crystal; space group; system; theory; V/N [A^3/atom]; lab value
Sn2BiKO6; Pmm2; -; PBE; 14.1; -
Al2PtTa; I4/mmm; -; WC; 15.6; -
CuAu-ordered GaAlAs2; P-4m2; -; PET-OMat-S (machine-learned potential); 23.7; -
MgZnO2; P3m1; -; PBEsol; 9.5; -
cubic BaTiO3; Pm-3m; -; PET-MAD-S 1.6 (machine-learned potential); 12.7; volume 12.86 Å³/atom (diffraction)
pyrochlore Ta2Cd2O7; -; +3% biaxial strain in the (110) plane; SevenNet-l3i5 (machine-learned potential); 13.7; unstrained Ta2Cd2O7 (Fd-3m): volume 12.71 Å³/atom (diffraction)
BaHgTe2; R-3m; -; revPBE; 37.1; -
SiO2; Ama2; -2% biaxial strain in the (100) plane; Vashishta (force field); 14.1; unstrained SiO2 (P3221): volume 12.56 Å³/atom (diffraction)
FeB; Pnma; -4.5% uniaxial strain along [100]; CHGNet 0.3.0 (machine-learned potential); 7.9; unstrained FeB (Pnma): volume 8.23 Å³/atom (300 K, diffraction)
SnHfMn2O6; R3; -; MACE-MPA-0 (machine-learned potential); 12.6; -
klockmannite CuSe; P63/mmc; at 5 GPa; PBE; 19.5; CuSe (P63/mmc) at ambient pressure: volume 19.31 Å³/atom (diffraction)
Cu3Pt2CoFe2; Pmm2; -; PET-OMat-S (machine-learned potential); 12.9; -
L12 FeNi3; -; at 5 GPa; PBEsol; 10.4; FeNi3 (Pm-3m) at ambient pressure: volume 11.14 Å³/atom (diffraction)
ordered ScIn0.5Ga0.5O3; R32; R32 order with 0% unlike pairs; PBE; 11.8; -
TiSiO4; P2; -; optB88-vdW; 15.3; -
Sr2TiRuO6; P4/mmm; -1.5% biaxial strain in the (001) plane; optB88-vdW; 12.0; -
AlGa2ScO6; R3; -; SevenNet-l3i5 (machine-learned potential); 10.2; -
RuReTi2; Fm-3m; -; PBE; 14.9; -
ordered CdS0.6Se0.4; R3m; +1.5% uniaxial strain along [0001]; PET-MAD-S 1.6 (machine-learned potential); 26.8; -
TiVO4; Pmc21; -; PBE; 16.5; -
LuNaS2; R-3m; -; PBE; 22.1; volume 21.49 Å³/atom (293 K, diffraction)
TiCaO2Se; P4/mmm; -; LDA; 15.1; -
GaYO3; C2/m; -; MACE-MPA-0 (machine-learned potential); 13.9; -
In2CuAg5; Pmm2; -; PBEsol; 17.1; -
Zn6MgO7; Imm2; -; rigid-ion Morse (force field); 11.7; -
GaCu6Ge; Pmm2; -; PBEsol; 12.1; -
CuVBr2F; P2/m; -; LDA; 18.8; -
AlScGaInO6; Cm; -1.5% uniaxial strain along [010]; PBEsol; 11.2; -
HgPbSSe; R3m; at 3 GPa; LDA; 28.9; -
VInRbO4; Imm2; -; PBE+U; 21.0; -
GeO2; C2/c; +1% biaxial strain in the (001) plane; PBEsol; 16.0; unstrained GeO2 (P42/mnm): volume 9.22 Å³/atom (diffraction)
HfTiO4; P-4m2; -; MACE-MPA-0 (machine-learned potential); 10.7; -